1T-TiS2, point defect Nb_Ti by HSE06 (remark: further charges may be stable) → donor level (+/0) above E_v 0.40 eV, donor level (+/0) below E_c 0.22 eV
tetragonal La5GaGe2 (space group I4/mcm) by r2SCAN → d_NN(Ge–Ge) 2.77 Å, NN La–Ge separation 3.13 Å, NN La–Ga separation 3.34 Å
cubic Y3Au3Sb4 (space group I-43d), point defect C_Sb by HSE06 (remark: further charges may be stable) → transition level (+/-) above E_v 0.76 eV, transition level (+/-) below E_c 0.21 eV
triclinic CsVSeS2 (space group P-1) by HSE06 → theoretical energy gap 1.61 eV
orthorhombic Mg6Pt5Au (space group Cmmm), Au-197 Moessbauer spectrometry by r2SCAN → nuclear quadrupole splitting of Au 2.10 mm/s, zz component of the Au electric-field-gradient tensor in its principal axis system 19.8 ×10²¹ V/m², quadrupole asymmetry parameter for gold 0.05
ErAu in contact with AlGaN2(10-10) by r2SCAN → specific interfacial energy 0.21 J m⁻²
tetragonal CaNiN (space group P42/mmc) by r2SCAN → Fermi-level density of states 0.048 per eV per atom
orthorhombic Pd2PtCu3 (space group Cmmm) by r2SCAN → zz component of the Pt electric-field-gradient tensor in its principal axis system 0.75 ×10²¹ V/m², quadrupole asymmetry parameter for platinum 0.80
tetragonal Ni2IrGa (space group P4/mmm) by r²SCAN + spin-orbit coupling → m_orb(Ni) for M ∥ c 0.028 μB, nickel orbital moment m_orb for S ∥ a 0.010 μB, iridium orbital moment m_orb for S ∥ a 0.022 μB
cubic GaAs(110)/orthorhombic PdSe2(001) heterojunction by r²SCAN+rVV10 with HSE06 band edges → E_c(GaAs) - E_c(PdSe2) 0.83 eV
tetragonal K2Na4Be2O5 (space group P42/mnm), point defect Gd_Na, Wyckoff site 4e at 0, 0, 0.23, growth conditions giving the lowest defect formation energy by r²SCAN with HSE06 band edges (remark: further charges may be stable) → defect formation energy E^f for a mid-gap Fermi level 0.32 eV
6H-ZnS (space group P63mc), holes by r²SCAN + spin-orbit coupling → 600 K Seebeck coefficient when doped to 1e+21 carriers per cubic centimeter 114 uV/K
tetragonal AgAlSe2(101) on tetragonal MgSiAs2(101), fit 2 by r²SCAN+rVV10 → interface separation work (W_sep) 0.96 J m⁻², interfacial dipole step Δ_dip 0.72 eV
CaAgSeF (space group P4/nmm) by HSE06 + spin-orbit coupling → Seebeck coefficient S of the undoped material at 900 K -566 uV/K
monoclinic ZnMnO3 (space group C2/m) by r²SCAN + spin-orbit coupling → μ_orb of Mn (spins ∥ [0.15 0 1]) -0.014 μB
monoclinic CuGaTeSe (space group Cc) by GW (G0W0@r²SCAN) → theoretical E_g (direct) 1.37 eV, theoretical E_g (with SOC) 1.29 eV, theoretical direct gap E_g,dir with spin-orbit coupling included 1.29 eV [expt.: CuGaTeSe (I-42d): band gap = 1.5 eV (film, optical transmittance and reflectance), band gap = 1.4 eV (film, optical transmittance and reflectance)]
Ni6ZnGa (space group P4/mmm) by r²SCAN + spin-orbit coupling → magnetic anisotropy constant K 0.061 MJ/m³, E_MCA 0.0056 meV per magnetic atom
orthorhombic Rb2OsF8 (space group Imm2), Os-189 Moessbauer spectrometry by r2SCAN → Os Mössbauer quadrupole coupling constant e²qQ -52.50 mm/s, zz component of the Os electric-field-gradient tensor in its principal axis system -73.7 ×10²¹ V/m², quadrupole asymmetry parameter for osmium 0.02
tetragonal Cr2CoNi9 (space group P4/mmm) by r²SCAN + spin-orbit coupling → magnetic anisotropy constant K -0.25 MJ/m³, E_MCA -0.025 meV per magnetic atom
tetragonal AgIn5Se8 (space group P-42m) by HSE06 + spin-orbit coupling → undoped thermopower at 600 K with ∇T along a -632 uV/K, undoped c-axis Seebeck coefficient at 600 K -961 uV/K
tetragonal Ba2YTaO6, point defect Mg_Y, in the growth environment that most promotes this defect by r²SCAN with HSE06 band edges → E_form at the VBM (q = 0) 1.23 eV
tetragonal WOF4 (space group I4), point defect Nb_W, in the growth environment that most promotes this defect by r²SCAN+rVV10 with HSE06 band edges (remark: further charges may be stable) → defect formation energy E^f for a mid-gap Fermi level 2.01 eV
triclinic CsPO2S (space group P-1), absolute temperature 300 K by r²SCAN+rVV10 → four-phonon share of heat-carrying phonon scattering in per cent 13, percentage contribution of tunneling to thermal conductivity 27
tetragonal HgCdI4 (space group P-4m2) by r²SCAN+rVV10 → zz component of the Hg electric-field-gradient tensor in its principal axis system -3.51 ×10²¹ V/m², quadrupole asymmetry parameter for mercury 0.00, abs(C_Q) for Hg 32.9 MHz, position of the highest-frequency peak in the mercury NQR spectrum 16.4 MHz
Pm-3m KMgH3(100) on Pnma LaYO3(100) by r²SCAN+rVV10 with HSE06 band edges → E_v(KMgH3) - E_v(LaYO3) 1.18 eV, E_c(KMgH3) - E_c(LaYO3) -1.49 eV
SrAuScTe3 (space group Pnma) by r²SCAN+rVV10 → abs(C_Q) for Au 66.1 MHz, position of the highest-frequency peak in the gold NQR spectrum 33.1 MHz
filled skutterudite BaIr4As12 by r2SCAN → zz component of the Ir electric-field-gradient tensor in its principal axis system -1.08 ×10²¹ V/m², quadrupole asymmetry parameter for iridium 0.00, abs(C_Q) for Ir 21.2 MHz, position of the highest-frequency peak in the iridium NQR spectrum 10.6 MHz
Ca8Ag2Si (space group Cm) by r2SCAN → zz component of the Ag electric-field-gradient tensor in its principal axis system -7.14 ×10²¹ V/m², quadrupole asymmetry parameter for silver 0.99, zz component of the Si electric-field-gradient tensor in its principal axis system 1.54 ×10²¹ V/m², quadrupole asymmetry parameter for silicon 0.03
Ca4MgAu (space group F-43m) by r2SCAN → abs(C_Q) for Au 221 MHz, position of the highest-frequency peak in the gold NQR spectrum 110 MHz
orthorhombic Ag2AuZn3 (space group Fmmm) by r2SCAN → zz component of the Au electric-field-gradient tensor in its principal axis system 8.55 ×10²¹ V/m², quadrupole asymmetry parameter for gold 0.36, abs(C_Q) for Au 113 MHz, position of the highest-frequency peak in the gold NQR spectrum 57.7 MHz
monoclinic CaTiSiO5 (space group C2/c), point defect Fe_Ti by r²SCAN with HSE06 band edges (remark: further charges may be stable) → E_ZPL (hole capture, initial charge -1) 2.39 eV, reorganisation energy λ for hole capture by a centre of charge -1 1.04 eV, average vibrational quantum for hole capture by a center of charge -1 81 meV, lower limit on the Huang–Rhys factor for hole capture by a center of charge -1 12.8, classical nonradiative hole-trapping barrier (defect charge -1 before capture) 0.43 eV, photoluminescence peak energy for radiative recombination of a valence-band hole with the defect in charge state -1 1.34 eV
cubic Ir(111) on trigonal GeO2(10-11) by r²SCAN+rVV10 (remark: this method failed a lab check: work of separation) → interface separation energy 1.93 J m⁻²